r2SCAN+rVV10 predicts that a statistically disordered mixed crystal of CdS0.514Te0.486 in F-43m has a volume of 29.3 A^3/atom.
r2SCAN+U predicts that rhombohedral BaNiF6 (barium hexafluoronickelate(IV)) in R-3m has a volume of 13.5 A^3/atom.
r2SCAN+rVV10 predicts that stibnite antimony trisulfide has a volume of 24.7 A^3/atom. Experiment gives Sb2S3 (Pnma) a volume of 24.38 Å³/atom (293 K, diffraction).
r2SCAN meta-GGA gives a statistically disordered mixed crystal of LuHoGe2O7 in P4_12_12 a volume of 12.7 A^3/atom.
r2SCAN+U gives a statistically disordered mixed crystal of Sr1.833Ba0.167Ti6O13 in C2/m a volume of 12.4 A^3/atom.
r2SCAN meta-GGA predicts that monoclinic La2SiO5 (lanthanum oxyorthosilicate) in P2_1/c has a volume of 14.7 A^3/atom.
r2SCAN meta-GGA gives gamma-calcium orthogermanate a volume of 14.4 A^3/atom. Measurements on Ca2GeO4 (Pnma) find a volume of 14.46 Å³/atom (295 K, diffraction).
r2SCAN meta-GGA predicts that a statistically disordered mixed crystal of Ba0.5Sr0.5Gd2O4 in Pnma has a volume of 15.7 A^3/atom.
r2SCAN meta-GGA predicts that a statistically disordered mixed crystal of Hf0.5Zr0.5VSi in P4/nmm has a volume of 16.1 A^3/atom.
r2SCAN+U predicts that β-ferric oxide has a volume of 10.4 A^3/atom. Experimentally, Fe2O3 (R-3c) has a volume of 10.06 Å³/atom (diffraction).
r2SCAN meta-GGA predicts that LaS2 in Pnma has a volume of 23.3 A^3/atom. Experimentally, it has a volume of 22.93 Å³/atom (diffraction).
r2SCAN meta-GGA gives monoclinic Ge2O6Rb5 in C2/c a volume of 22.8 A^3/atom.
r2SCAN meta-GGA predicts that a statistically disordered mixed crystal of Al0.509Ga0.491As in F-43m has a volume of 22.8 A^3/atom.
r2SCAN meta-GGA predicts that a statistically disordered mixed crystal of Cu3As0.375Sb0.625Se4 in I-42m has a volume of 22.2 A^3/atom.
r2SCAN+U+rVV10 predicts that orthorhombic F2MoO in Immm has a volume of 12.9 A^3/atom.
r2SCAN meta-GGA predicts that a statistically disordered mixed crystal of Hf0.5Zr0.5O2 in P2_1/c has a volume of 11.7 A^3/atom.